Simulation summary

Q: What does WC give for Al4Sb3P (P-43m) (+2% uniaxial strain along [111])?
A: The volume is 27.5 Å3/atom.

Task: estimate the PET-MAD-S 1.6 (machine-learned potential) result for C<sub>5</sub>Nb<sub>2</sub>Si<sub>3</sub> (R3m).
Answer: volume 11.9 Å3/atom

Q: What does PBE give for Al<sub>9</sub>MnVZn (P-6m2)?
A: The volume is 15.8 Å3/atom.

Q: What does PBE+D3(BJ) give for AlAs<sub>3</sub>Ga<sub>2</sub> (P3m1)?
A: The volume is 23.1 Å3/atom.

Q: What does SevenNet-0 (machine-learned potential) give for Cd<sub>2</sub>Na (Fd-3m)?
A: The volume is 25.5 Å3/atom.

Q: What does SevenNet-l3i5 (machine-learned potential) give for W2SO9 (Cmmm) (at 1.5 GPa)?
A: The volume is 13.5 Å3/atom.

Q: What does PBEsol give for ordered Sc<sub>0.4</sub>Ga<sub>0.4</sub>Al<sub>0.2</sub>N (C2/m)?
A: The volume is 10.0 Å3/atom.

Q: What does PET-MAD-S 1.6 (machine-learned potential) give for HfZr2TiO8 (I-42m) (+1% uniaxial strain along [110])?
A: The volume is 11.0 Å3/atom.

Task: estimate the LDA result for Ta3NbC4 (R-3m).
Answer: volume 10.8 Å3/atom

Q: What does PBE give for C<sub>3</sub>Mo<sub>3</sub>Sn<sub>2</sub>Zr<sub>2</sub> (P3m1) (3 GPa)?
A: The volume is 17.7 Å3/atom.

Task: estimate the PBE result for AgAl (R-3m).
Answer: volume 17.0 Å3/atom

Q: What does PBEsol give for AlTiW (Fmm2)?
A: The volume is 15.6 Å3/atom.

Q: What does PBE+D3(BJ) give for wurtzite ClCu (P6<sub>3</sub>mc)?
A: The volume is 19.2 Å3/atom.
Measurements on it find a volume of 21.25 Å³/atom (diffraction).

Q: What does PBE give for NaCl-type SSn?
A: The volume is 24.9 Å3/atom.
When SSn (Fm-3m) is measured, the volume is 24.39 Å³/atom (diffraction).

Q: What does PET-OMat-S+D3(BJ) (machine-learned potential) give for ordered Na<sub>0.75</sub>Li<sub>0.25</sub>Ge (Pnma)?
A: The volume is 22.4 Å3/atom.

Task: estimate the PBEsol result for CuGaSe<sub>2</sub> (P4/mmm).
Answer: volume 17.8 Å3/atom
Experiment gives CuGaSe2 (I-42d) a volume of 21.76 Å³/atom (293 K, diffraction).

Task: estimate the PBE+D3(BJ) result for ordered W<sub>0.25</sub>Mo<sub>0.75</sub>SSe (P3m1) (under biaxial strain of +2.4% in the (0001) plane).
Answer: volume 19.2 Å3/atom

Task: estimate the rev-vdW-DF2 result for OPb<sub>2</sub>Se (P-4m2).
Answer: volume 24.0 Å3/atom

Task: estimate the PBE result for ordered Hf<sub>0.125</sub>Ti<sub>0.875</sub>Si<sub>0.875</sub>Ge<sub>0.125</sub> (Pm) (3 GPa).
Answer: volume 15.1 Å3/atom

Task: estimate the Tersoff (force field) result for 2H-CSi (P6<sub>3</sub>mc) (under biaxial strain of +2% in the (0001) plane).
Answer: volume 10.7 Å3/atom
In the lab, unstrained CSi (P63mc) shows a volume of 10.34 Å³/atom (diffraction).

Q: What does PBEsol give for Al<sub>5</sub>Nb<sub>3</sub> (Pmmm)?
A: The volume is 16.0 Å3/atom.

Q: What does PBE give for ordered Sn<sub>0.2</sub>Ge<sub>0.8</sub>Te (I4/mmm)?
A: The volume is 28.4 Å3/atom.

Q: What does LDA give for ScCl3 (R-3) (+4.5% biaxial strain in the (0001) plane)?
A: The volume is 25.2 Å3/atom.
Experimentally, unstrained ScCl3 (R-3) has a volume of 26.11 Å³/atom (293 K, diffraction).

Task: estimate the r2SCAN result for ordered Zr<sub>0.5</sub>Ti<sub>0.5</sub>TaSi (Amm2) (12 GPa).
Answer: volume 15.8 Å3/atom

Task: estimate the PBE result for ordered Na<sub>0.5</sub>Li<sub>0.5</sub>NbO<sub>3</sub> (R3) (6 GPa).
Answer: volume 11.1 Å3/atom

Q: What does PET-OMat-S (machine-learned potential) give for CdCu<sub>2</sub>O<sub>4</sub>Sn (P-3m1) (4 GPa)?
A: The volume is 14.5 Å3/atom.

Task: estimate the PBEsol result for Cd<sub>3</sub>P<sub>2</sub> (P-3m1).
Answer: volume 20.8 Å3/atom
In the lab, Cd3P2 (Pn-3m) shows a volume of 22.25 Å³/atom (diffraction).

Q: What does revPBE give for chalcopyrite As<sub>2</sub>CdSn?
A: The volume is 30.7 Å3/atom.

Task: estimate the RPBE result for Mn<sub>2</sub>Zr Laves phase (remark: doubtful).
Answer: volume 14.8 Å3/atom

Task: estimate the PET-OMat-S (machine-learned potential) result for rock-salt CsCl (Fm-3m) (at 2 GPa).
Answer: volume 39.3 Å3/atom
Experimentally, CsCl (Fm-3m) at ambient pressure has a volume of 43.24 Å³/atom (diffraction).

Q: What does r2SCAN give for LaScO3 (P3m1)?
A: The volume is 13.9 Å3/atom.
In experiments on LaScO3 (Pnma), the volume is 13.31 Å³/atom (diffraction).

Task: estimate the PBEsol result for C<sub>2</sub>GaMgSc (P-4m2).
Answer: volume 14.4 Å3/atom